| Compound | Space group | System | experimental value | Theory | Remark | Result |
|---|---|---|---|---|---|---|
| beta-gallium(III) selenide | - | under uniaxial strain of +0.5% in the [010] direction | unstrained Ga2Se3 (Cc): volume 24.56 Å³/atom (diffraction) | PBEsol | - | atomic volume 24.5 A^3/atom |
| Pb3 S4 Se2 Sn3 | P3m1 | - | - | HSE06 | doubtful: the cells may differ in a second way, such as a distortion that only some of them made, so their differences needn't come from the stated change | calculated band gap 0.40 eV |
| Fe1 O4 Rh1 | Imm2 | - | - | PBEsol | - | net magnetization 0.00 μ_B/atom |
| Hf2 O8 V1 Zr1 | Pmm2 | - | - | MACE-MPA-0 (machine-learned potential) | without LO-TO splitting | highest optical phonon frequency at Γ 935 cm⁻¹ |
| zinc tin antimonide | I4̄2d | ε_biax = -3% in the (110) plane | - | HSEsol+SOC | - | atomic volume 29.5 A^3/atom |
| Mn1 Ni1 Pd1 | C2/m | - | - | SevenNet-l3i5 (machine-learned potential) | doubtful: it relaxed to a cell whose proportions differ from the given one's by over 8% | atomic volume 13.0 A^3/atom |
| Au1 Cu2 Ga1 S4 | I4̄2m | ε_biax = +1% in the (001) plane | - | HSE06 | - | electronic DOS in a window of about ±0.2 eV centered on the Fermi energy 0.499 states/eV per atom |
| PbLaBiZrO6 | R3 | - | - | vdW-DF2 | - | ΔEf -2.71 eV/atom |